First-principles data

PET-MAD-S 1.6 (machine-learned potential) gives LiO (P42/mnm) (-3% biaxial strain in the (001) plane) a volume per atom of 9.3 Å^3/atom. In the lab, unstrained LiO (P63/mmc) shows a volume of 8.47 Å³/atom (diffraction).